Formula; Space group; System; Functional; Remark; Result; observed
orthorhombic BaI2(001) surface; -; 21.7 Å slab; PBE; -; "mean nearest-neighbour distance 3.508 Å; separation of the film's two opposite outermost atomic planes 20.45 Å; minimum atomic pair distance r_min 3.433 Å"; -
ordered KCl0.5Br0.5(11-20) surface; R-3m; 9.0 Å slab; PBE+D3(BJ); doubtful: it includes the strain energy of another functional's geometry; E_surf 0.3 J m⁻²; -
AlB2P2As(11-20) surface; P3m1; 7.0 Å slab; PBE; -; ionization energy 5.2 eV; -
ordered Cd0.5Hg0.5Se0.5Te0.5(11-20) surface; P3m1; 11.4 Å slab; HSEsol; -; calculated band gap 1.5 eV; -
KO3Cl phase II(11-20) surface; R3m; 14.3 Å slab; SevenNet-0 (machine-learned potential); -; E_surf 0.1 J m⁻²; -
Hf4TiSnS12; P-1; sheet, 1L nanosheet; r2SCAN+D3(BJ); -; ionization energy 6.7 eV; -
In3P2As; Pmm2; neutral As interstitial, 24-atom cell, from the pure elements; PET-OMat-S (machine-learned potential); -; energy of formation 2.6 eV; -
wurtzite CdSe; P63mc; -; MACE-MPA-0 (machine-learned potential); -; mean atomic volume 30 Å³ per atom; volume 28.05 Å³/atom (diffraction)